Simulation summary

crystal  space group  system  functional  result  experiment
ordered W0.75Mo0.25Ge0.25Si1.75  Amm2  -  PET-OMat-S (machine-learned potential)  enthalpy of formation -0.31 eV per atom  -
gallium monoarsenide  -  biaxial ε_∥ = +1%, (110) plane  MACE-MPA-0 (machine-learned potential)  cell volume per atom 24.0 Å^3/atom  unstrained GaAs (F-43m): volume = 22.59 Å³/atom (diffraction)
ordered Mg0.5Cd0.5Ag  Fm-3m  -  vdW-DF-cx  DOS near E_F (about ±0.2 eV) 0.261 states/eV per atom; mean Fermi velocity ⟨v_F⟩ 13.79 10⁵ m/s  -
intermetallic AgCuAl4  Cmmm  -  PBE  cell volume per atom 18.0 Å^3/atom  -